Calculated properties

compound  space group  case  theory  remark  result  observed
CN  Pnnm  under biaxial strain of +1.6% in the (010) plane  r²SCAN  -  lattice constant a 4.000 Å; lattice constant b 5.251 Å; lattice constant c 2.404 Å; density 3.421 g/cm³; mean distance to the nearest neighbour 1.445 Å; shortest distance from N to its first shell of neighbours 1.445 Å  CN (Pnnm): a = 3.935 Å (single crystal, synchrotron single-crystal XRD, on the paper's own axes)
purple plague (AuAl2)  Fm-3m  -1% biaxial strain in the (111) plane  r²SCAN  -  lattice constant a 5.990 Å; density 7.757 g/cm³; mean distance to the nearest neighbour 2.590 Å; shortest distance from Al to its first shell of neighbours 2.590 Å; longest distance from Al to its first shell of neighbours 2.605 Å; strain normal to the (111) plane 0.967 %  unstrained AuAl2 (face-centred cubic, Fm-3m): a = 6 Å; unstrained AuAl2 (fcc, Fm-3m): density 7.71 g/cm³ (X-ray density from lattice constant)
SrAu2GaSn intermetallic  Imm2  -  r²SCAN  -  lattice constant a 4.393 Å; lattice constant b 4.487 Å; lattice constant c 11.74 Å; density 9.611 g/cm³; mean distance to the nearest neighbour 2.749 Å  -
Pd2In3  P-3m1  +1% uniaxial strain along [11-20]  r²SCAN  doubtful: the k-mesh, or the interpolation on it, may be too coarse  lattice constant a 4.546 Å; lattice constant c 5.559 Å  unstrained Pd2In3 (P-3m1): a = 4.537, c = 5.508 Å
Zr2Co2Ag  Immm  -1.5% biaxial strain in the (001) plane  r²SCAN  -  lattice constant a 4.198 Å; lattice constant b 5.198 Å; lattice constant c 7.475 Å; density 8.311 g/cm³; mean distance to the nearest neighbour 2.440 Å; shortest distance from Ag to its first shell of neighbours 2.589 Å  -
MoNi4 intermetallic  I4/m  -  GGA-PBEsol  -  lattice constant a 5.654 Å; lattice constant c 3.509 Å; density 9.792 g/cm³; mean distance to the nearest neighbour 2.500 Å; mean distance from Mo to its 12 nearest neighbours 2.515 Å  a = 5.72, c = 3.56 Å (D1a)
Sn2Si2CGe3  Amm2  pressurized to 6 GPa  r²SCAN  -  lattice constant a 3.755 Å; lattice constant b 7.780 Å; lattice constant c 11.02 Å; density 5.401 g/cm³; mean distance to the nearest neighbour 2.233 Å; shortest distance from Ge to its first shell of neighbours 2.296 Å  -
4H-zinc monosulfide  -  -  r²SCAN  -  lattice constant a 3.808 Å; lattice constant c 12.46 Å; density 4.136 g/cm³; mean distance to the nearest neighbour 2.333 Å; shortest distance from S to its first shell of neighbours 2.332 Å; longest distance from S to its first shell of neighbours 2.338 Å  a = 3.814, c = 12.46 Å (4H); ZnS (phase not stated): density 4100 kg/m³ (Ag-activated scintillator)
rock-salt sodium fluoride  Fm-3m  -  r²SCAN  -  lattice constant a 4.582 Å; density 2.899 g/cm³; mean distance to the nearest neighbour 2.291 Å; shortest distance from F to its first shell of neighbours 2.291 Å; longest distance from F to its first shell of neighbours 2.291 Å  a = 4.62 Å (298 K), density 2.79 g/cm³ (293 K)
CrF6  R-3  -  r2SCAN+rVV10  doubtful  lattice constant a 4.737 Å; lattice constant c 13.00 Å; mean distance to the nearest neighbour 1.726 Å; shortest distance from Cr to its first shell of neighbours 1.726 Å; longest distance from Cr to its first shell of neighbours 1.726 Å  -
scheelite-type ScVO4  I41/a  -  r²SCAN  -  lattice constant a 4.865 Å; lattice constant c 10.63 Å; density 4.221 g/cm³; mean distance to the nearest neighbour 1.809 Å  ScVO4 (I41/amd): density 3.6 g/cm³
Mg2GaPN4  Pmn2_1  under biaxial strain of -1.6% in the (001) plane  r²SCAN  -  lattice constant a 6.046 Å; lattice constant b 5.543 Å; lattice constant c 5.122 Å; density 3.973 g/cm³; mean distance to the nearest neighbour 1.773 Å; shortest distance from N to its first shell of neighbours 1.639 Å  -